Computed values

formula & symmetry & case & expt. & functional & remark & result \\
\hline
mercuric sulfide & P3$_{1}$21 & - & volume 23.55 Å³/atom (diffraction) & optB88-vdW & - & atomic volume 22.0 Å³ per atom \\
WMoAl10 & P312 & +1.5% uniaxial strain along [1-100] & - & r²SCAN & - & mean strain normal to the load axis -0.274 % \\
hafnium ditelluride & P$\bar{3}$m1 & ε_[0001] = -1.2%, uniaxial & - & rev-vdW-DF2 & - & electronic density of states near the Fermi level (within about 0.2 eV) 0.243 states/eV per atom; ⟨v$_{F}$⟩ 4.135 10⁵ m/s; strain energy per atom 0.466 meV atom⁻¹; uniaxial stress (+ tensile, − compressive) -0.431 GPa \\
Cd$_{2}$SSe & - & atomically thin sheet & - & PBE0@PBE & - & calculated lowest direct band-gap energy E$_{dir}$ 3.327 eV \\
Li$_{2}$IrWO$_{6}$ & R$\bar{3}$ & - & - & LDA & doubtful: it includes the strain energy of another functional's geometry & formation enthalpy -2.16 eV per atom \\
Y$_{2}$CrNi$_{5}$ & R3m & - & - & GGA-PBE & - & total magnetic moment per atom 0.42 μB/atom \\
Sb$_{2}$GaP$_{2}$As & P3m1 & - & - & PBE+D3(BJ) & doubtful: it relaxed to a cell whose proportions differ from the given one's by over 8% & electronic density of states near the Fermi level (within about 0.2 eV) 0.253 states/eV per atom \\
La$_{2}$FeAlO$_{6}$ & R$\bar{3}$ & +1.6% equibiaxial strain in (0001), other strain components zero & - & GGA-PBEsol & - & mean biaxial stress (tension positive) 6.826 GPa \\